Computed values

| Crystal | Space group | Case | measured | Functional | Remark | Result |
|---|---|---|---|---|---|---|
| AlSc3O6 | Cm, no. 8 | - | - | MACE-MPA-0 (machine-learned potential) | - | lowest optical phonon at the zone centre (negative if imaginary) -59.24 cm⁻¹ |
| CaTiO3 (calcium titanium oxide) | P4mm, no. 99 | - | CaTiO3 (Pnma): volume 11.17 Å³/atom (298 K, diffraction) | RPBE+U | doubtful: it relaxed to a cell whose proportions differ from the given one's by over 8% | volume 13.7 Å³/atom |
| Rb2MnTe2 | Ibam, no. 72 | sheared by +1.5% between the [001] and [100] axes | - | PBEsol | doubtful | mean electron mass 4.99 m_e |
| MAX-phase Mo2GaC | - | biaxial ε∥ = +2.4%, (0001) plane | - | r2SCAN | - | volume 13.5 Å³/atom |
| Sn3C2Ge | P3m1 | at 6 GPa | - | rVV10 | - | volume 19.2 Å³/atom |
| ZrBr4 (zirconium tetrabromide) | P2/c, no. 13 | (001) biaxial strain, ε∥ = +3%, ε⊥ = 0 | - | LDA | doubtful | hole mass (harmonic mean over directions) 1.231 m_e |
| zinc-blende InP | F-43m | - | a = 5.87 Å (300 K), density 4.83 g/cm³ (sphalerite) | PBEsol | - | lattice constant a 5.870 Å; density 4.789 g/cm³; mean distance to the nearest neighbour 2.542 Å; shortest distance from P to its first shell of neighbours 2.542 Å; longest distance from P to its first shell of neighbours 2.542 Å |
| ZrW2TiSi4 | Pm, no. 6 | biaxial ε∥ = +0.75%, (001) plane | - | MACE-MPA-0 (machine-learned potential) | doubtful: it relaxed to a cell whose proportions differ from the given one's by over 8% | volume 15.0 Å³/atom |
| ordered PtGe0.5Si0.5 | P21/m, no. 11 | biaxial ε∥ = +1.5%, (010) plane | - | PBE | - | density of states within about 0.2 eV of the Fermi level 0.280 states/eV per atom; energy relative to the unstrained cell 4.468 meV/atom; mean in-plane stress, positive in tension 2.885 GPa |
| rutile TiO2 | P42/mnm | +3% biaxial strain in the (100) plane | - | rigid-ion Morse (force field) | - | energy relative to the unstrained cell 22.77 meV/atom; mean in-plane stress, positive in tension 11.19 GPa |
| Mo4CP2 | P-62m, no. 189 | cell parameters taken from V4CP2 | - | PBE | - | mean distance to the nearest neighbour 2.143 Å; mean distance from the Mo site to its first shell of neighbours 2.074 Å |
| α-tungsten(VI) oxide | P4/nmm, no. 129 | biaxial ε∥ = +0.8%, (001) plane | unstrained WO3 (P21/c): smallest direct gap 3.5 eV (direct optical gap, photoelectrochemical) | HSE06@PBE | - | computed smallest direct gap 2.212 eV |
| Mn2SeTe | P-6m2 | - | - | TPSS | - | net moment 0.00 μB/atom |
| GaAlP2 | Cm | - | - | PBEsol | - | energy of formation -0.48 eV/atom |
| Na3Cl2Br | P-6m2 | - | - | PBEsol | without LO-TO splitting | top optical phonon 241 cm-1 |
| Cd2Zn2S3Se | P3m1, no. 156 | - | - | r2SCAN | - | hole mass (harmonic mean over directions) 0.404 m_e; shear modulus (Hill average) 22.50 GPa; Young's modulus (Hill average) 60.46 GPa; elastic constant C11 94.17 GPa; elastic constant C12 50.13 GPa |
| D019 Ti3Ga | - | uniaxially strained by +0.75% along [11-20] | - | PBEsol | without LO-TO splitting | top optical phonon 285 cm-1 |
| InSe | - | sheet | - | HSE06 | - | electron affinity 4.23 eV |
| LuIn2GaO6 | R3 | on the lattice of ScIn2GaO6 | - | PBE | - | computed band gap 2.65 eV |
| CuIn2Al3O8 | Cm | +1.6% biaxial strain in the (001) plane | - | PBE | - | net moment 0.01 μB/atom |
| EuSiN2 | P3m1, no. 156 | - | - | SCAN | doubtful | density of states within about 0.2 eV of the Fermi level 0.194 states/eV per atom; spin polarisation near the Fermi level 92.79 % |
| BaSrTiHfO6 | I-4 | +2% biaxial strain in the (110) plane | - | PBEsol | - | energy relative to the unstrained cell 10.84 meV/atom; mean in-plane stress, positive in tension 6.441 GPa |
| ordered Zr0.5Ti0.5N | P-3m1, no. 164 | - | - | PW91 | doubtful: it includes the strain energy of another functional's geometry | energy of formation -1.67 eV/atom |
| Sn2Hf2S7Se | P3m1, no. 156 | - | - | PBE+D3(BJ) | - | density 5.534 g/cm³; mean distance to the nearest neighbour 2.571 Å; lattice constant a 3.651 Å; lattice constant c 23.33 Å; mean distance from the Hf site to its 6 nearest neighbours 2.548 Å |
| HgGeS2 | P-6m2 | - | - | vdW-DF | doubtful: it includes the strain energy of another functional's geometry | energy of formation -0.10 eV/atom |
| Ga4Al4P7As | P3m1, no. 156 | uniaxially strained by +1% along [0001] | - | PBEsol | - | volume 20.7 Å³/atom |
| ordered Sn0.5Si0.5C | P-4m2, no. 115 | - | - | PBE | - | volume 13.2 Å³/atom |
| NaBiGe2P4 | I-4, no. 82 | - | - | HSE06@PBE | - | computed smallest direct gap 0.895 eV |
| YAlSe3 | P63/mmc, no. 194 | - | - | PBE | doubtful: it includes the strain energy of another functional's geometry | energy of formation -1.24 eV/atom |
| PdNi3GeSi3 | Pm, no. 6 | - | - | SevenNet-l3i5 (machine-learned potential) | - | energy of formation -0.46 eV/atom |
| LaCrGe3 | P63/mmc, no. 194 | biaxial ε∥ = +1.5%, (10-10) plane | unstrained LaCrGe3 (P63/mmc): a = 6.176, c = 5.745 Å (295 K, neutron powder diffraction) | PBEsol | - | lattice constant c 5.737 Å; density 7.215 g/cm³; mean distance to the nearest neighbour 2.603 Å; shortest distance from Ge to its first shell of neighbours 2.477 Å; longest distance from Ge to its first shell of neighbours 2.646 Å; strain normal to the (10-10) plane -0.758 % |
| Hf2ZrMoN4 | P4mm, no. 99 | - | - | r2SCAN | - | volume 11.4 Å³/atom |